{"compound": "TaNi3", "space_group": "P63/mmc", "method": "r2SCAN meta-GGA", "bulk modulus [GPa]": 244}
{"compound": "SbAs5S3Se6", "space_group": "Cm", "system": "-1.5% [100] uniaxial strain", "method": "HSEsol", "theoretical E_gap [eV]": 0.8}
{"compound": "Ge3S5Te", "space_group": "P3m1", "method": "TM", "density of states within about 0.2 eV of the Fermi energy [states/eV per atom]": 0.255}
{"compound": "Xe (xenon)", "space_group": "P6_3/mmc", "system": "pressure: 4 GPa", "experiment": "Xe (solid, Fm-3m) at ambient pressure: band gap 9.3 eV (55 K)", "method": "HSE06+D3", "theoretical direct band gap [eV]": 7.690}
{"compound": "HfFr2H6", "space_group": "P-3m1", "method": "r2SCAN meta-GGA", "reciprocal of the direction-averaged inverse hole effective mass [m_e]": 0.962}
{"compound": "Bi4Cd4Sr3BaS2", "space_group": "Amm2", "system": "pressure: 6 GPa", "method": "optPBE-vdW", "remark": "doubtful", "density of states within about 0.4 eV of the Fermi energy [states/eV per atom]": 0.310}
{"compound": "Pd3Te2", "space_group": "Cmcm", "method": "rSCAN", "remark": "doubtful: it includes the strain energy of another functional's geometry", "heat of formation [eV per atom]": -0.3}
{"compound": "spinel cadmium gallium oxide", "system": "pressure: 4 GPa", "experiment": "CdGa2O4 (Fd-3m) at ambient pressure: band gap 3.5 eV (powder, diffuse reflectance)", "method": "HSE06 hybrid DFT", "theoretical direct band gap [eV]": 3.618, "reciprocal of the direction-averaged inverse hole effective mass [m_e]": 1.368}
{"compound": "Al4CoGd2Ge2", "space_group": "I4/mmm", "method": "r2SCAN meta-GGA", "magnetic moment per atom [Bohr magnetons per atom]": 1.6}
{"compound": "Al2Ir3Ta", "space_group": "P4/mmm", "system": "pressure: 20 GPa", "method": "DFT (PBEsol)", "density of states within about 0.2 eV of the Fermi energy [states/eV per atom]": 0.246}
{"compound": "TlAl7Ir2Ba2", "space_group": "P2/m", "method": "r2SCAN+D3(BJ)", "remark": "doubtful: it includes the strain energy of another functional's geometry", "heat of formation [eV per atom]": -0.4}
{"compound": "Cs2PbZn2S4", "space_group": "C2/m", "system": "+0.8% biaxial strain in the (001) plane", "method": "SCAN", "reciprocal of the direction-averaged inverse hole effective mass [m_e]": 1.212}
{"compound": "LiS", "space_group": "P63/mmc", "system": "+4.5% biaxial strain in the (0001) plane", "method": "r2SCAN meta-GGA", "theoretical E_gap [eV]": 1.7}
{"compound": "Al2MoTi3", "space_group": "P4/mmm", "method": "HSE12s", "theoretical E_gap [eV]": 0.0}
{"compound": "MgIn2Se4", "space_group": "I-4", "method": "r2SCAN+D3(BJ)", "heat of formation [eV per atom]": -0.9}
{"compound": "SnHfO4", "space_group": "Pmn2_1", "system": "+3% [001] uniaxial strain", "method": "r2SCAN meta-GGA", "average volume per atom [Å3/atom]": 12}